Calculated properties

| Formula | Symmetry | Case | Functional | Theoretical smallest direct gap [eV] | expt. |
|---|---|---|---|---|---|
| MgCd2ZnO4 | Pm | - | PBE0 | 2.739 | - |
| BaSr2O3 | No. 164 | -3% uniaxial strain along [0001], other dimensions held | GW (G₀W₀@PBE) | 4.139 | - |
| ordered Ga0.5Al1.5O3 | No. 146 | +2.25% shear strain between [1-100] and [11-20] | HSE06 | 6.401 | Ga0.5Al1.5O3 (alloy, R-3c): band gap 7.88 eV (film, XPS energy-loss onset) |
| ordered WS1.5Se0.5 | No. 8 | at 3 GPa | LDA | 1.497 | - |